LiCuP3O9 (P-1): theory against experiment

Volume: calculated: r2SCAN 12.05 Å³/atom; r²SCAN+U 12.04 Å³/atom | measured: 11.98 Å³/atom (diffraction)